Sn₂Te₂Se (No. 166) | optB86b-vdW | average volume per atom 29.6 A^3/atom
Li2OsO4 (P-1) | r2SCAN+rVV10 | largest site-resolved magnetic moment 0.68 μ_B | saturation magnetic polarisation J_s 0.00 T | energy of the lowest non-ferromagnetic order relative to the ferromagnetic state -79 meV per magnetic atom
Pt3Si4 (C2/m) | r2SCAN meta-GGA | formation energy per atom -0.54 eV/atom
Cu₇Y₂ (No. 166) | r2SCAN meta-GGA | volumetric mass density 7.55 g/cm3 | decomposition energy (negative if stable) 25 meV/atom | cohesive energy per atom 4.13 eV/atom | total DOS at the Fermi energy 0.62 per eV per atom
Be₁₆Zn₁₆Te₃₁Se (No. 44) | HSEsol | calculated electronic band gap E_g with SOC included 2.12 eV | volumetric mass density 5.50 g/cm3 | decomposition energy (negative if stable) 28 meV/atom
HfLi₂O₃ (No. 65) | r2SCAN meta-GGA | total magnetic moment per atom 0.00 μB/atom
scheelite-type TcAgO₄, (213) surface | r2SCAN meta-GGA | surface formation energy 0.29 J m-2
Ni2VO2(BO3) (P21212), neutral O vacancy | r2SCAN+U | net magnetic moment of the vacancy supercell relative to the pristine supercell 0.00 μ_B
WMgCa₂O₆ (No. 14) | an optimally tuned hybrid with spin-orbit coupling | calculated electronic band gap 5.57 eV
Sn₂TiO₆ (No. 136) | r2SCAN meta-GGA | modulus of rigidity 104 GPa | elastic modulus (E) 270 GPa
hexagonal Al₄SiC₄ | r2SCAN, without spin-orbit coupling, over all directions | CBM effective mass 0.34 m_0
AlZnAsS (No. 29) | r2SCAN meta-GGA | modulus of rigidity 39 GPa | elastic modulus (E) 100 GPa
AgNa₂Sb (No. 63) | r2SCAN meta-GGA | formation energy per atom -0.45 eV/atom
Ni2Se (Cmcm) | r2SCAN+rVV10, harmonic | r2SCAN-calculated lowest optical vibrational frequency at Γ (minus sign for imaginary modes) 102 1/cm | highest Γ-point phonon frequency without LO-TO splitting (r2SCAN) 303 1/cm | lowest r2SCAN vibrational frequency among modes that double the unit cell (negative for an imaginary mode) 25 1/cm | softest unstable phonon frequency calculated with the r2SCAN functional (negative, or 0 if there is none) 0 1/cm | maximum phonon wavenumber at the r2SCAN level 330 1/cm | mean phonon wavenumber at the r²SCAN level 190 1/cm
Ho₂Ba₃O₆ (No. 139), La at the Ba position (La_{Ba}) | the study of a defect in HSE06 (with r2SCAN's lattice and size correction) (remark: 4f levels left out) | donor level below the CBM (HSE06) 0.32 eV | HSE06 trap depth of the deepest defect level, relative to the nearest band edge 0.32 eV
YKP₂O₇ (No. 11) | an estimate of Ce³⁺'s light (r2SCAN+U ΔSCF and a learned potential's force constants) | predicted Stokes shift ΔS of the Ce³⁺ activator 0.16 eV | est. emission FWHM per band (Ce³⁺ doublet, 300 K) 171 meV
Mo₂Mg₄O₉ (No. 15) | HSE06 hybrid DFT | calculated electronic band gap 1.78 eV
PuNi2Ga (Pmma) | r2SCAN+rVV10 | average volume per atom 15.9 A^3/atom
Al₂GeO₅ (No. 63) | r2SCAN meta-GGA | modulus of rigidity 108 GPa | elastic modulus (E) 279 GPa
Au₂Sr₃ (No. 148), neutral Sr monovacancy (V_{Sr}) | r2SCAN meta-GGA | net magnetic moment of the vacancy supercell relative to the pristine supercell 0.00 μ_B
BaSi₃O₄ (No. 190) | HSE06 hybrid DFT | calculated minimum vertical gap between the valence and conduction bands 2.47 eV | calculated electronic band gap E_g with SOC included 2.20 eV
TcNb₃ (No. 123) | r2SCAN meta-GGA | average volume per atom 16.9 A^3/atom
KN₃O₄ (No. 14) | r2SCAN meta-GGA | formation energy per atom -0.45 eV/atom [experiment: formation enthalpy -264.18 kJ/mol]
delafossite CuScO2 (R-3m) | HSE06 hybrid DFT | calculated minimum vertical gap between the valence and conduction bands 3.68 eV | volumetric mass density 4.56 g/cm3 | decomposition energy (negative if stable) -13 meV/atom [experiment: optical gap 3.88 eV (3-layer polytype, powder, UV-vis absorption spectra)]